Computed values

With PBE, we obtain for TaVC2 (P4/mmm) (on the lattice of TaNbC2) a single-crystal elastic constant C13 of 94.91 GPa, a single-crystal elastic constant C33 of 435.6 GPa, a single-crystal elastic constant C44 of 154.3 GPa, a ν$_{VRH}$ of 0.193, a polycrystalline longitudinal elastic wave velocity v$_l$ of 6.740 km s⁻¹ and a v$_t$ (polycrystal) of 4.157 km s⁻¹. Calculations on GaBP$_2$ (P$\bar{4}$m2, no. 115) (on the lattice of AlBP2) with rSCAN yield a computed lowest direct band-gap energy E$_{dir}$ of 1.043 eV. With MS2, we obtain for V$_6$PN$_2$ (P312, no. 149) (remark: doubtful: the average over energy may be far from the value at the Fermi level itself, and can even change the other way) a density of electronic states g(E) within roughly 0.4 eV on either side of the Fermi level of 0.642 states/eV per atom. With r2SCAN, we obtain for CuPt-ordered Ga$_{0.5}$Al$_{0.5}$As (+0.75% uniaxial strain along [0001]) a CBM effective mass of 0.09 m_0. Calculations on Zr$_2$LaNaO$_6$ (Imm2, no. 44) (-1% uniaxial strain along [010]) with PBEsol (remark: without LO-TO splitting) yield a highest Γ-point phonon frequency of 784 cm-1. With PET-OMAD-S (machine-learned potential), we obtain for Nb$_5$CN$_4$ (R$\bar{3}$m, no. 166) a single-crystal elastic constant C44 of 186.3 GPa, a ν$_{VRH}$ of 0.295, a polycrystalline longitudinal elastic wave velocity v$_l$ of 7.611 km s⁻¹, a v$_t$ (polycrystal) of 4.104 km s⁻¹ and a Debye temperature (elastic) of 620.2 K. Calculations on Mn$_6$Rb$_2$O$_7$ (P4$_2$/mnm, no. 136) with PBE+U yield a maximum atom-resolved spin moment of 4.570 μB. Calculations on alpha-W$_2$C (P$\bar{3}$m1, no. 164) (-0.8% biaxial strain in the (0001) plane) with r2SCAN yield a density of electronic states g(E) within roughly 0.2 eV on either side of the Fermi level of 0.466 states/eV per atom, an average band velocity magnitude at E$_F$ of 7.117 10⁵ m/s, a strain energy per atom of 2.088 meV/atom and an average in-plane stress (tensile positive) of -3.398 GPa. Calculations on VNi2 (I4/mmm) (on the lattice of TaNi2) with PET-OMat-S (machine-learned potential) (remark: without LO-TO splitting) yield a highest Γ-point phonon frequency of 221 cm-1. Measurements on unstrained Al3Ta (I4/mmm) find a volume of 15.75 Å³/atom (293 K, diffraction). With EAM (force field), we obtain for D022 Al$_3$Ta (+1% uniaxial strain along [110]) an average volume per atom of 17 Å^3/atom. In the lab, BP (F-43m) shows a volume of 11.68 Å³/atom (diffraction). Calculations on wurtzite BP with PET-MAD-S 1.6 (machine-learned potential) yield an average volume per atom of 12 Å^3/atom. With PBE+D3(BJ), we obtain for MnCdAsCl (P$\bar{6}$m2, no. 187) a formation energy per atom of -0.2 eV per atom. Calculations on a nanosheet of ordered Zr$_{0.5}$Hf$_{0.5}$SSe with PBEsol yield an electron affinity (EA) of 5.2 eV. With HSE06@PBE, we obtain for CdZn$_3$Mg$_2$O$_6$ (Cm, no. 8) (+3% uniaxial strain along [010]) a computed band-gap energy of 2.9 eV. Calculations on ordered GaTe$_{0.5}$Se$_{0.5}$ (R3m, no. 160) with PBE+D3(BJ) yield an average volume per atom of 27 Å^3/atom. In experiments on CaAgAs (P-62m), a = 7.213, c = 4.272 Å (hexagonal ordered-Fe2P type, 300 K, powder XRD). With PBE, we obtain for CaAgAs (P-62m) a lattice parameter a of 7.252 Å, a c lattice constant of 4.303 Å, a density of 5.665 g cm⁻³ and an average nearest-neighbour interatomic distance of 2.846 Å. Calculations on MoSeS (P$\bar{3}$m1, no. 164) with r²SCAN+D3(BJ) yield a lattice parameter a of 3.233 Å, a c lattice constant of 25.34 Å, a density of 5.993 g cm⁻³ and an average nearest-neighbour interatomic distance of 2.464 Å. Calculations on Zr2GeSiO8 (R3m) (at 1.5 GPa) with PBEsol yield a computed lowest direct band-gap energy E$_{dir}$ of 4.706 eV. With PBE+U, we obtain for Ir$_4$Fe$_3$NaO$_{12}$ (Immm, no. 71) a magnetic moment per atom of 0.2 μB per atom. Calculations on Ni$_5$Ca (P6/mmm, no. 191) (on the lattice of CaZn5) with PBE yield a magnetic moment per atom of 0.4 μB per atom. Calculations on Mg2CdZn2O5 (R3m) with PBE yield a lattice parameter a of 3.323 Å, a c lattice constant of 41.25 Å, a density of 4.694 g cm⁻³, an average nearest-neighbour interatomic distance of 2.008 Å, a shortest Cd–neighbor distance in the first coordination shell of 2.178 Å and a maximum distance from Cd to its first-shell neighbors of 2.234 Å. With PET-OMat-S+D3(BJ) (machine-learned potential), we obtain for CuPt-ordered InGaP2 (R3m) (-3.6% biaxial strain in the (10-10) plane, other dimensions held) a lowest optical phonon frequency at Γ (imaginary shown as negative) of 37.81 cm-1. With PBE, we obtain for a nanosheet of ZrSSe a lowest optical phonon frequency at Γ (imaginary shown as negative) of 107.6 cm-1. Calculations on ordered CoGe$_{0.25}$Si$_{0.75}$ (R3, no. 146) with MACE-MPA-0 (machine-learned potential) yield an average volume per atom of 11 Å^3/atom.